Formula  Space group  System  Method  Calculated direct band gap [eV]  measured
Al4BP5  #160  fixed Al4BAs5 cell  HSE06  1.513  -
wurtzite GaP  P63mc  -  PBEsol  1.290  GaP (P63mc): band gap = 2.19 eV (nanostructure, film, 10 K, photoluminescence excitation)
Ba2LuPO6  Fm-3m  -  HSE06  6.354  -
PbO  #87  under +3.6% shear between [100] and [001]  HSE06  2.387  unstrained PbO (P4/nmm): smallest direct gap = 2.84 eV (300 K, optical absorption)
SnSiO4  #113  -  HSE06  4.057  -
NaLiBe2P2  #164  -  PBEsol  1.976  -
CuPt-ordered InAlP2  #160  under 3 GPa  HSE06  2.653  Al0.5In0.5P (alloy, F-43m): smallest direct gap = 2.61 eV (film, 6e+17 carriers per cm³, p-type cladding layer in laser structure, photoreflectance)
Be3Zn5S5Se3  #156  -  r²SCAN0  3.899  -
CdInAsS  #160  ε_[0001] = -0.75%, uniaxial  r²SCAN-L  0.373  -
CH4  I-43m  -  PBEsol+D3(BJ)  7.720  -
Mg2V2O7  #12  fixed Cd2V2O7 cell  optB88-vdW  2.905  -
W3MoSe8  #187  fixed W3MoS8 cell  TASK  1.803  -